First-principles data

## InAlO3 (R3m, No. 160), uniaxially strained by +0.5% along [11-20]
PET-OMAD-S (machine-learned potential) results
mean lattice thermal conductivity at 300 K: 24.77 W/(m K)
lattice thermal conductivity across the c axis at 300 K: 26.73 W/(m K)
lattice thermal conductivity along the c axis at 300 K: 20.86 W/(m K)
mean lattice thermal conductivity at 300 K with a single isotope of each element: 24.82 W/(m K)

## AgAsSe (Pnma, No. 62)
r2SCAN results
remark: doubtful
mean lattice thermal conductivity at 300 K: 0.783 W/(m K)
mean lattice thermal conductivity at 300 K with a single isotope of each element: 0.784 W/(m K)

## B2AsP (P3m1), 4 + 4 superlattice
PET-MAD-S 1.6 (machine-learned potential) results
mean lattice thermal conductivity at 300 K: 303.2 W/(m K)
lattice thermal conductivity across the c axis at 300 K: 406.9 W/(m K)
lattice thermal conductivity along the c axis at 300 K: 95.60 W/(m K)
mean lattice thermal conductivity at 300 K with a single isotope of each element: 324.1 W/(m K)

## tetragonal rutile SnO2, 5 GPa
PET-OMat-S (machine-learned potential) results
mean lattice thermal conductivity at 300 K: 37.93 W/(m K)
lattice thermal conductivity across the c axis at 300 K: 32.00 W/(m K)
lattice thermal conductivity along the c axis at 300 K: 49.79 W/(m K)
mean lattice thermal conductivity at 300 K with a single isotope of each element: 39.98 W/(m K)
experimental value: SnO2 (P42/mnm) at ambient pressure: thermal conductivity 30.3 W/(m K) (ceramic, 311 K, 98% SnO2, bulk density 6.62 g/cm3), thermal conductivity 98 W/(m K) (along c, 300 K); SnO2 (rutile, P42/mnm) at ambient pressure: thermal conductivity 55 W/(m K) (in the basal plane)

## ceria (CeO2) (Fm-3m), -0.8% biaxial strain in the (001) plane
PET-OMat-S (machine-learned potential) results
mean lattice thermal conductivity at 300 K: 13.38 W/(m K)
lattice thermal conductivity across the c axis at 300 K: 13.03 W/(m K)
lattice thermal conductivity along the c axis at 300 K: 14.09 W/(m K)
mean lattice thermal conductivity at 300 K with a single isotope of each element: 13.40 W/(m K)
experimental value: unstrained CeO2 (Fm-3m): thermal conductivity 11.5 W/(m K) (ceramic, 310.9 K, bulk density 6.20 g/cm3), thermal conductivity 11.5 W/(m K) (ceramic, 311 K, not fully dense, bulk density 6.20 g/cm3, high vacuum apparatus)

## ordered Mg0.75Zn0.25O (Pmmm, No. 47), -1.2% (001) biaxial strain
r2SCAN results
mean lattice thermal conductivity at 300 K: 24.05 W/(m K)
mean lattice thermal conductivity at 300 K with a single isotope of each element: 25.08 W/(m K)

## ZnO (P3m1)
PET-MAD-S 1.6 (machine-learned potential) results
mean lattice thermal conductivity at 300 K: 36.71 W/(m K)
lattice thermal conductivity across the c axis at 300 K: 37.15 W/(m K)
lattice thermal conductivity along the c axis at 300 K: 35.84 W/(m K)
mean lattice thermal conductivity at 300 K with a single isotope of each element: 41.08 W/(m K)
experimental value: ZnO (P63mc): thermal conductivity 60 W/(m K) (300 K), thermal conductivity 55 W/(m K) (along c, 295 K, time-domain thermoreflectance); ZnO (wurtzite, P63mc): thermal conductivity 60 W/(m K) (in the basal plane)

## chalcopyrite CuInS2 (I-42d, No. 122), -1.5% (001) biaxial strain
PET-MAD-S 1.6 (machine-learned potential) results
mean lattice thermal conductivity at 300 K: 6.727 W/(m K)
lattice thermal conductivity across the c axis at 300 K: 6.338 W/(m K)
lattice thermal conductivity along the c axis at 300 K: 7.503 W/(m K)
mean lattice thermal conductivity at 300 K with a single isotope of each element: 6.746 W/(m K)
experimental value: unstrained CuInS2 (chalcopyrite, I-42d): thermal conductivity 0.037 W/(cm K)

## rhombohedral BaTiO3
PET-OMAD-S+D3(BJ) (machine-learned potential) results
mean lattice thermal conductivity at 300 K: 6.060 W/(m K)
lattice thermal conductivity across the c axis at 300 K: 6.426 W/(m K)
lattice thermal conductivity along the c axis at 300 K: 5.328 W/(m K)
mean lattice thermal conductivity at 300 K with a single isotope of each element: 6.085 W/(m K)
experimental value: BaTiO3 (P4mm): thermal conductivity 6.2 W/(m K) (300 K), thermal conductivity 5.5 W/(m K) (in the basal plane, 300 K, steady state), thermal conductivity 2.6 W/(m K) (single crystal, along c, 295 K, frequency-domain thermoreflectance)

## chalcopyrite CuInTe2
PET-OMAD-S (machine-learned potential) results
mean lattice thermal conductivity at 300 K: 6.628 W/(m K)
lattice thermal conductivity across the c axis at 300 K: 6.714 W/(m K)
lattice thermal conductivity along the c axis at 300 K: 6.458 W/(m K)
mean lattice thermal conductivity at 300 K with a single isotope of each element: 6.712 W/(m K)
experimental value: thermal conductivity 4.9 W/(m K) (chalcopyrite, 300 K), thermal conductivity 4.4 W/(m K) (polycrystal, 98% dense, 300 K, absolute steady-state method)

## ordered Ga0.6Al0.4P (I-4m2, No. 119)
PET-OMat-S (machine-learned potential) results
mean lattice thermal conductivity at 300 K: 37.46 W/(m K)
lattice thermal conductivity across the c axis at 300 K: 44.06 W/(m K)
mean lattice thermal conductivity at 300 K with a single isotope of each element: 38.37 W/(m K)

## A-type La2O3
PET-MAD-S 1.6 (machine-learned potential) results
mean lattice thermal conductivity at 300 K: 3.343 W/(m K)
lattice thermal conductivity across the c axis at 300 K: 3.469 W/(m K)
lattice thermal conductivity along the c axis at 300 K: 3.092 W/(m K)
mean lattice thermal conductivity at 300 K with a single isotope of each element: 3.344 W/(m K)

## ordered Sn0.125Si0.875 (Pmm2, No. 25)
PET-OMat-S (machine-learned potential) results
mean lattice thermal conductivity at 300 K: 38.14 W/(m K)
mean lattice thermal conductivity at 300 K with a single isotope of each element: 40.98 W/(m K)

## GaAl2P3 (P3m1, No. 156)
PET-OMAD-S+D3(BJ) (machine-learned potential) results
mean lattice thermal conductivity at 300 K: 43.95 W/(m K)
lattice thermal conductivity across the c axis at 300 K: 49.04 W/(m K)
lattice thermal conductivity along the c axis at 300 K: 33.79 W/(m K)
mean lattice thermal conductivity at 300 K with a single isotope of each element: 44.93 W/(m K)

## ordered In0.4Al0.6N (R-3m, No. 166), 7.5 GPa
PET-OMat-S (machine-learned potential) results
mean lattice thermal conductivity at 300 K: 12.12 W/(m K)
lattice thermal conductivity across the c axis at 300 K: 13.84 W/(m K)
lattice thermal conductivity along the c axis at 300 K: 8.667 W/(m K)
mean lattice thermal conductivity at 300 K with a single isotope of each element: 12.13 W/(m K)

## B3N2P (I-4m2, No. 119), +0.75% (110) biaxial strain
PET-MAD-S 1.6 (machine-learned potential) results
mean lattice thermal conductivity at 300 K: 141.6 W/(m K)
lattice thermal conductivity across the c axis at 300 K: 165.7 W/(m K)
mean lattice thermal conductivity at 300 K with a single isotope of each element: 154.6 W/(m K)

## Sc2YAl2N5 (R-3m)
PET-MAD-S 1.6 (machine-learned potential) results
remark: doubtful: the k-mesh, or the interpolation on it, may be too coarse
mean lattice thermal conductivity at 300 K: 8.472 W/(m K)
lattice thermal conductivity along the c axis at 300 K: 7.796 W/(m K)
mean lattice thermal conductivity at 300 K with a single isotope of each element: 8.473 W/(m K)

## ordered Mg0.25Cd0.75Se (P-43m, No. 215)
PBEsol results
mean lattice thermal conductivity at 300 K: 5.497 W/(m K)
mean lattice thermal conductivity at 300 K with a single isotope of each element: 5.587 W/(m K)

## In2BP3 (I-4m2, No. 119), uniaxially strained by -3% along [001]
PET-OMAD-S (machine-learned potential) results
mean lattice thermal conductivity at 300 K: 12.96 W/(m K)
lattice thermal conductivity across the c axis at 300 K: 14.99 W/(m K)
mean lattice thermal conductivity at 300 K with a single isotope of each element: 13.04 W/(m K)

## Ga2AlP2Sb (I-4m2, No. 119), 4.5 GPa
PET-OMat-S (machine-learned potential) results
mean lattice thermal conductivity at 300 K: 16.71 W/(m K)
lattice thermal conductivity across the c axis at 300 K: 20.06 W/(m K)
mean lattice thermal conductivity at 300 K with a single isotope of each element: 16.96 W/(m K)

## C40 CrSi2 (P6222), at 5 GPa
PET-OMat-S (machine-learned potential) results
mean lattice thermal conductivity at 300 K: 23.34 W/(m K)
lattice thermal conductivity across the c axis at 300 K: 21.76 W/(m K)
lattice thermal conductivity along the c axis at 300 K: 26.49 W/(m K)
mean lattice thermal conductivity at 300 K with a single isotope of each element: 24.39 W/(m K)
experimental value: CrSi2 (P6222) at ambient pressure: thermal conductivity 10.6 W/(m K) (293 K), thermal conductivity 10.5 W/(m K) (single crystal, in the basal plane, 300 K, less the electrons' part), thermal conductivity 14.5 W/(m K) (single crystal, along c, 300 K, less the electrons' part)

## CsRbZn2As2 (P-3m1, No. 164)
r2SCAN results
mean lattice thermal conductivity at 300 K: 2.543 W/(m K)
lattice thermal conductivity across the c axis at 300 K: 3.278 W/(m K)
lattice thermal conductivity along the c axis at 300 K: 1.074 W/(m K)
mean lattice thermal conductivity at 300 K with a single isotope of each element: 2.591 W/(m K)

## CaO2 (C2/c, No. 15), -4.5% (001) biaxial strain
PET-OMat-S (machine-learned potential) results
mean lattice thermal conductivity at 300 K: 11.91 W/(m K)
mean lattice thermal conductivity at 300 K with a single isotope of each element: 12.05 W/(m K)

## tetragonal LaVO4
PBEsol results
mean lattice thermal conductivity at 300 K: 7.679 W/(m K)
lattice thermal conductivity across the c axis at 300 K: 6.781 W/(m K)
lattice thermal conductivity along the c axis at 300 K: 9.475 W/(m K)
mean lattice thermal conductivity at 300 K with a single isotope of each element: 7.685 W/(m K)